Simulation summary

According to PBEsol+D3, HgZn3Se2Te2 (space group R3m) (+2% uniaxial strain along [1-100]) has a volume of 27 Å³ per atom. At the optB86b-vdW level, Ba2NiAgAs2 (space group P-6m2) shows a density of states within about 0.2 eV of the Fermi level of 0.651 states/eV per atom. At the r2SCAN level, Nb2Co (space group I4/mcm) shows a lowest optical phonon at the zone centre (negative if imaginary) of 133.5 cm⁻¹. According to HSEsol, Rb2SnCd2Te4 (space group C2/m) has a theoretical band gap of 1.4 eV. According to HSE06, Ba2ZrSnO6 (space group P4/mmm) has a theoretical band gap of 4.0 eV. Experimentally, BaZr0.5Sn0.5O3 (alloy, Pm-3m) has a band gap of 4.2 eV (UV-vis diffuse reflectance at room temperature). At the r2SCAN level, La3Zn2Si (space group Cmmm) shows a formation energy of -0.4 eV per atom. At the PET-MAD-S 1.6 (machine-learned potential) level, HgZn4Se3Te2 (space group R3m) (remark: without LO-TO splitting) shows a highest zone-center phonon of 231 cm⁻¹. According to r2SCAN+SOC, Ta2HfSi2C5 (space group P3m1) has a formation energy of -0.1 eV per atom. According to r2SCAN, Zr2MoPd (space group P4/mmm) has a density of states within about 0.2 eV of the Fermi level of 0.619 states/eV per atom and a mean Fermi velocity of 4.029 10⁵ m/s. At the PET-OMat-S (machine-learned potential) level, MgZn3Si4As8 (space group P1) shows a lowest optical phonon at the zone centre (negative if imaginary) of 56.68 cm⁻¹. According to PBEsol+DMFT, LaMnCoP2 (space group I-4m2) has a theoretical band gap of 0.0 eV. According to MACE-MPA-0 (machine-learned potential), Al2CO (space group R-3m) (+3% biaxial strain in the (11-20) plane, other dimensions held) has an energy relative to the unstrained cell of 21.89 meV/atom and a mean in-plane stress, positive in tension of 10.31 GPa. According to PET-OMAD-S+D3(BJ) (machine-learned potential), Mg2Ga2Se3Te2 (space group P-3m1) has a volume of 24 Å³ per atom. At the r2SCAN level, BaPtInSn2 (space group Imm2) (remark: without LO-TO splitting) shows a highest zone-center phonon of 171 cm⁻¹. According to HSE06, RbLiZrF6 (space group P312) (in the RbLiTiF6 lattice) has a theoretical band gap of 9.5 eV. According to Tersoff (force field), lonsdaleite (carbon) (space group P63/mmc) has a volume of 6 Å³ per atom. In the lab, it shows a volume of 5.66 Å³/atom (diffraction). At the rSCAN level, Nb2MoZn (space group P4/mmm) (under uniaxial strain of -2.25% in the [110] direction, other dimensions fixed) (remark: doubtful) shows a mean Fermi velocity of 4.375 10⁵ m/s. According to PBEsol, BaBi (space group C2/m) has a theoretical band gap of 0.0 eV. At the HSE06 level, NbTa (space group Cmmm) shows a density of states within about 0.2 eV of the Fermi level of 1.186 states/eV per atom and a mean Fermi velocity of 6.135 10⁵ m/s. At the r2SCAN+D3(BJ)-ATM level, Sc2AsTe (space group P63/mmc) (-2% (0001) biaxial strain) shows a theoretical band gap of 0.0 eV. According to r2SCAN, Rb2CdZnF6 (space group Fm-3m) has a mean lattice thermal conductivity at 300 K of 1.946 W/(m K) and a mean lattice thermal conductivity at 300 K with a single isotope of each element of 1.952 W/(m K). At the r2SCAN level, WNi4 (space group I4/m) (uniaxial [100] strain of -2%) shows a lattice constant c of 3.548 Å, a density of 12.30 g/cm³, a mean distance to the nearest neighbour of 2.492 Å, a shortest distance from Ni to its first shell of neighbours of 2.488 Å, a longest distance from Ni to its first shell of neighbours of 2.544 Å and a mean transverse strain of 0.786 %. Measurements on unstrained WNi4 (β, D1a MoNi4-type, I4/m) find a = 5.73, c = 3.533 Å. According to PBEsol, cubic barium difluoride has a formation energy of -3.9 eV per atom. When it is measured, the formation enthalpy is -286.9 kcal/mol (single crystal, 298 K). At the PBEsol level, YSc2AlN4 (space group Cmmm) (+3.6% (010) biaxial strain) shows a theoretical smallest direct gap of 0.202 eV.